First-principles data

IrP₃O₉ (space group Cc, No. 9) by DFT-r2SCAN => formation energy -1.93 eV/atom
ZnSi₄N₄ (space group P2₁/c, No. 14) by DFT-r2SCAN => formation energy -0.74 eV/atom
2H beta-GaSe by vdW-DF-cx => formation energy -0.55 eV/atom; vs experimental value: GaSe (P-6m2): formation enthalpy -159 kJ/mol (298 K)
CeZrAs₂ (space group R-3m, No. 166) by DFT-r2SCAN => formation energy -1.52 eV/atom
Sc₃GaB₄ (space group P-6m2, No. 187) by DFT-r2SCAN => formation energy -0.78 eV/atom
K₂Cu₃Ni₆O₁₈ (space group Cmcm, No. 63) by DFT-r2SCAN => formation energy -0.94 eV/atom
ZnTa2O6 (space group P-31m) by DFT-r2SCAN => formation energy -2.74 eV/atom
ZnBeS₂ (space group I-42d, No. 122) by r2SCAN+rVV10 => formation energy -1.09 eV/atom
TlZn₈Te₆Se₃ (space group P1, No. 1), spin polarization neglected by r2SCAN+rVV10 => formation energy -0.54 eV/atom
Cs₈BaTi₂O₉ (space group P-1, No. 2) by DFT-r2SCAN => formation energy -2.22 eV/atom
AgSnSbTe₃ (space group P3m1, No. 156) by DFT-r2SCAN => formation energy -0.14 eV/atom
double perovskite Ba₂MgWO₆ (space group Fm-3m, No. 225) by DFT-r2SCAN => formation energy -3.02 eV/atom